| Crystal | Space group | System | Theory | Result | observed |
|---|---|---|---|---|---|
| HfO8SiZr2 | Cmm2 | neutral missing Zr atom (site 2 of 2), 24-site supercell | hybrid DFT (HSE06) | computed widest gap near the Fermi level 2.056 eV; computed gap between filled and empty levels 0.000 eV; net spin moment of the cell 3.998 μB; largest spin moment on one atom 0.742 μB | - |
| ordered BaZr0.5Ti0.5O3 | Fm-3m | - | DFT (r2SCAN) | computed widest gap near the Fermi level 2.811 eV; computed gap between filled and empty levels 2.811 eV | BaZr0.5Ti0.5O3 (alloy, Pm-3m): band gap 3.3 eV (diffuse reflectance) |